Simulation summary

compound  space group  case  functional  average volume per atom [Å³ per atom]  observed
NiTa2  Fm-3m  +1.6% uniaxial strain along [001]  PBE+rVV10L  17.5  unstrained NiTa2 (I4/mcm): volume 15.69 Å³/atom (diffraction)
PdHgP4  Pc  -  PW91  19.1  -
B3 In1 N2 P2  P6̄m2, hexagonal  -  rev-vdW-DF2  15.1  -
Co3Ni4Cu3  P3m1  +2% biaxial strain in the (0001) plane  EAM (force field)  11.6  -
Ge4 Si4 Ta1 Ti3  C2, monoclinic  -  DFT-PBEsol  14.7  -
C1 N3 Nb4  Fmm2, orthorhombic  -  DFT-PBEsol  10.8  -
rock-salt gadolinium nitride  -  -  SevenNet-l3i5 (machine-learned potential)  15.5  volume 15.62 Å³/atom (diffraction)
ordered ZnTe₀.₇₅S₀.₂₅  Cm, monoclinic  under uniaxial strain of +1% in the [010] direction  CHGNet 0.3.0 (machine-learned potential)  27.5  -
orthorhombic perovskite strontium stannate  Pnma, orthorhombic  -  DFT-r2SCAN  13.3  volume 13.07 Å³/atom (diffraction)
wolframite-type scandium tantalate  -  +1.6% isotropic strain within the (100) plane  DFT-PBEsol  11.7  -
orthorhombic calcium hydride  -  -  DFT-PBEsol  11.4  volume 12.25 Å³/atom (150 K, diffraction)
MnS (manganese sulfide)  R3̄m, rhombohedral  -  DFT-r2SCAN  17.3  MnS (F-43m): volume 21.95 Å³/atom (diffraction)